Calculated properties

compound  symmetry  case  experiment  method  remark  result
Ga2Co5Fe  I4/mmm, #139  -  -  r²SCAN  -  lattice constant a 4.041 Å; lattice constant c 11.35 Å
Ni4Pt3  R-3m, #166  (11-20) face, d_slab = 6.6 Å  -  r²SCAN  -  density of states within about 0.2 eV of the Fermi level 0.949 states/eV per atom; spin polarisation near the Fermi level -38.67 %; largest spin moment on one atom 1.158 μB
KAlC2O6  R-3  -  -  r2SCAN0  -  computed widest gap near the Fermi level 8.060 eV; computed gap between filled and empty levels 8.060 eV
TiHfNbC3  I4mm  -  -  PET-OMAD-S (machine-learned potential)  -  volume 11 Å³ per atom
PtIrZr4  P4/mcc, #124  -  -  PBEsol  without LO-TO splitting  top optical phonon 226 cm⁻¹
Au4Yb  C2/m, #12  gold-site lithium, 1 of 24 replaced  -  HSE12  -  density of states within about 0.4 eV of the Fermi level 0.260 states/eV per atom
MnNaRb2H6  P-3m1, #164  (11-20) face, d_slab = 11.9 Å  -  rev-vdW-DF2  -  net moment 0.2 μB per atom
V7CrC4O4  Cm  -  -  PBEsol  -  density 6.037 g/cm³; mean distance to the nearest neighbour 2.007 Å; lattice constant a 20.13 Å; lattice constant b 2.907 Å; lattice constant c 5.046 Å; β of the conventional cell 104.1 °
NiPtFe2  I4/mmm, #139  (100) face, d_slab = 7.3 Å  -  BEEF-vdW  -  computed band gap 0.0 eV
SnZrBa2O6  Fm-3m, #225  tin-site lead, 1 of 4 replaced  undoped BaZr0.5Sn0.5O3 (alloy, Pm-3m): band gap 4.2 eV (UV-vis diffuse reflectance at room temperature)  rVV10  -  computed widest gap near the Fermi level 2.593 eV; computed gap between filled and empty levels 2.593 eV
Ag3Au2  Immm, #71  (001) face, d_slab = 21.5 Å  -  r²SCAN  -  surface energy 1.0 J/m²
AgCaSr  C2/m, #12  -  -  LDA  -  density of states within about 0.2 eV of the Fermi level 0.666 states/eV per atom
MoW6Ta5  Immm, #71  (001) face, d_slab = 13.5 Å  -  PBEsol  -  work function 4.8 eV
ordered YPt2In0.5Ga0.5  P-3m1, #164  (10-10) face, d_slab = 7.7 Å  -  HISS+SOC  -  computed band gap 0.0 eV
Au2ScMg  Fm-3m, #225  (110) face, d_slab = 9.3 Å  -  r²SCAN  -  surface energy 1.1 J/m²
SnCuYS3  Ama2, #40  -  -  r²SCAN  -  computed band gap 1.6 eV
NbTaCAs  P-6m2, #187  -  -  r²SCAN  -  lattice constant a 3.341 Å; lattice constant c 11.83 Å
NbTa2Si2  P4/mbm, #127  -  -  r²SCAN  -  lattice constant a 6.699 Å; lattice constant c 3.506 Å; density 10.79 g/cm³; mean distance to the nearest neighbour 2.534 Å; shortest distance between two atoms 2.421 Å
VZnO3  P-1, #2  -  -  vdW-DF-C09  doubtful: the gap is so narrow that the bands may be inverted  hole mass (harmonic mean over directions) 5.225 m_e
Au5Pd4  I4/mmm, #139  (100) face, d_slab = 17.0 Å  -  HSE03  -  computed band gap 0.0 eV
Ti2Nb2MoNi  P4mm  -  -  r2SCAN+rVV10  -  volume 16 Å³ per atom
AgRbH2Br4  I222, #23  -  -  HSE06  -  computed smallest direct gap 4.369 eV
Sr2SbBr  I41/amd  (101) surface, 5.8 Å film  -  PBEsol  -  computed smallest direct gap 1.406 eV
BiPtS  P213, #198  (001) face, d_slab = 9.4 Å  -  LDA  -  density of states within about 0.2 eV of the Fermi level 0.385 states/eV per atom
Ni7Fe5  C2/m, #12  (100) face, d_slab = 5.3 Å  -  PBEsol+DMFT  -  largest lasting moment of a d shell in the paramagnet 2.700 μB; largest instantaneous moment of a d shell 2.856 μB
InPd4Sr  F-43m, #216  -  -  r2SCAN+D3(BJ)-ATM  -  density of states within about 0.4 eV of the Fermi level 0.415 states/eV per atom
Pd13Sn2  P-1  (001) surface, 15.4 Å film  -  r²SCAN  -  mean distance to the nearest neighbour 2.730 Å; distance between the film's outermost nuclei 14.61 Å; shortest distance between two atoms 2.644 Å
InHgCl  I4/mmm, #139  indium-site lead, 1 of 10 replaced  -  r2SCAN+SOC  doubtful: it includes the strain energy of another functional's geometry  substitution energy 0.6 eV
PtCu2Al2  P3m1  (11-20) surface, 4.1 Å film  -  r²SCAN  -  computed band gap 0.0 eV
Al4CuTi  I4/mmm, #139  aluminum-site germanium, 25% Ge doping  -  MS2  -  density of states within about 0.4 eV of the Fermi level 0.471 states/eV per atom
SnAlS2  R-3m, #166  -  -  r²SCAN  -  lattice constant a 3.471 Å; lattice constant c 24.30 Å
CdAg2GeSe3Te  Cm, #8  -  -  HSE06  -  computed widest gap near the Fermi level 0.768 eV; computed gap between filled and empty levels 0.768 eV